Simulation summary

formula	space group	system	theory	average volume per atom [Å^3/atom]	experimental value
Pb3SiS8	R-3m	-	PET-MAD-S 1.6 (machine-learned potential)	25	-
ScLuAl2O6	I-42m	-	SevenNet-l3i5 (machine-learned potential)	10	-
Cs6OCl4	R-3c	+2% uniaxial strain along [0001]	DFT (r2SCAN)	39	unstrained Cs6OCl4 (R-3c): volume 38.18 Å³/atom (diffraction)
PbWS2Se2	P2/m	+1.6% strain applied along the [001] axis	rev-vdW-DF2	23	-
TiN	-	-	DFT (PBE)	10	volume 9.51 Å³/atom (diffraction)
TiVGe2Si2	C2	-	PET-MAD-S 1.6 (machine-learned potential)	14	-
MoFeAl	I4mm	-	RPBE	13	-
NbMnB4	Pmmm	-3% strain applied along the [010] axis	MACE-MPA-0 (machine-learned potential)	9	-
ZrTi3O8	C222	-	optB88-vdW	12	-
beta-tin Si	-	-	MACE-MPA-0 (machine-learned potential)	15	Si (Fd-3m): volume 20.02 Å³/atom (298 K, diffraction)
Nb4AlN5	C2/m	-	DFT (PBE)	10	-
Mg5Zn3SSe7	R3m	-	DFT (PBEsol)	24	-
Hf3SnO8	Amm2	-	MACE-MPA-0 (machine-learned potential)	11	-
HfZr2TiSe8	I-42m	-	DFT (PBE)	24	-
GeGa2Sb2Te7	P3m1	-	rVV10	31	-
Ba3AlAs3	Cmce	(001) in-plane biaxial strain of +4.5%	PET-OMAD-S+D3(BJ) (machine-learned potential)	33	unstrained Ba3AlAs3 (Cmce): volume 32.33 Å³/atom (200 K, diffraction)